Benchmark for Re2P (Pnma)

Volume. Calculations give 14.57 Å³/atom with BLYP, 13.72 Å³/atom with r2SCAN, at 300 K with vibrations, 13.3 Å³/atom with LDA, 13.48 Å³/atom with GGA-PBEsol, 13.99 Å³/atom with optB88-vdW, 14.96 Å³/atom with vdW-DF2, 13.31 Å³/atom with revPBE+D3, 13.41 Å³/atom with revTPSS, 13.45 Å³/atom with HSE06, 13.45 Å³/atom with PBE0, 13.75 Å³/atom with rev-vdW-DF2, 14.05 Å³/atom with B3LYP, 13.64 Å³/atom with r²SCAN and 13.86 Å³/atom with GGA-PBE. In the lab it is 13.62 Å³/atom (diffraction).

Density. Calculations give 16.11 g/cm³ with GGA-PBE and 16.37 g/cm³ with r²SCAN. Measurements give 16.4 g/cm³ (X-ray) and 16.387 g/cm³ (X-ray).

Bulk modulus. Calculations give 333 GPa with revPBE+D3, 339 GPa with HSE06, 274 GPa with PET-OMat, Reuss's bound at 300 K, on a structure that the potential relaxed and DFT didn't, 335 GPa with LDA, 295 GPa with BEEF-vdW, 292 GPa with revPBE, 342 GPa with PBE0, 316 GPa with r²SCAN, 323 GPa with r2SCAN+D4, 278 GPa with rVV10, 327 GPa with MS2, 299 GPa with GGA-PBE, 353 GPa with r2SCAN0 and 325 GPa with GGA-PBEsol. In the lab it is 304 GPa (powder).